First-principles data

TaAl2 (space group P6/mmm)
functional: DFT (PBEsol)
volume: 16.0 Å³/atom

cubic Al1 Li2 Ti1 (space group Fm-3m)
functional: r2SCAN meta-GGA
elastic tensor component C44: 78.81 GPa
isotropically averaged Drude plasma energy: 3.510 eV
(ρλ)_avg over directions: 14.91 10⁻¹⁶ Ω m²
ν_VRH: 0.182
polycrystalline longitudinal sound velocity: 7.165 km s⁻¹
polycrystalline transverse sound velocity: 4.467 km s⁻¹

rock salt lead(II) telluride (space group Fm-3m)
functional: DFT (PBEsol)
polycrystalline longitudinal sound velocity: 3.129 km s⁻¹
polycrystalline transverse sound velocity: 1.809 km s⁻¹
θ_D^el: 185.9 K
measured: longitudinal speed of sound = 2900 m/s (NaCl type), transverse speed of sound = 1610 m/s (rock-salt, ultrasonic), Debye temperature = 176.7 K (rock salt, 0 K, from elastic constants, ultrasonic wave velocity)

bcc tantalum metal, under biaxial strain of +0.75% in the (001) plane
functional: DFT (PBE)
in-plane ρ_0 × λ (⊥ c): 4.395 10⁻¹⁶ Ω m²
c-axis resistivity scaling figure of merit (ρ_0λ): 4.200 10⁻¹⁶ Ω m²
E(ε) − E(0): 1.265 meV per atom
half-trace of the in-plane stress tensor (compression negative): 1.577 GPa

trigonal Al1 N2 Sc1 (space group P3m1), under biaxial strain of +2.4% in the (0001) plane
functional: PW91
volume: 12.8 Å³/atom

rhombohedral C1 Ti1 Zr1 (space group R3m)
functional: r2SCAN meta-GGA
a: 3.219 Å
length of lattice vector c: 15.23 Å
ρ: 5.508 g/cm3
mean nearest-neighbour distance: 2.184 Å

rhombohedral Al2 Ta3 Ti3 (space group R32)
functional: DFT (PBEsol)
remark: doubtful
bulk resistivity at room temperature: 133.5 μΩ-cm

Heusler ZrCu2Al
functional: DFT (PBEsol)
θ_D^el: 373.9 K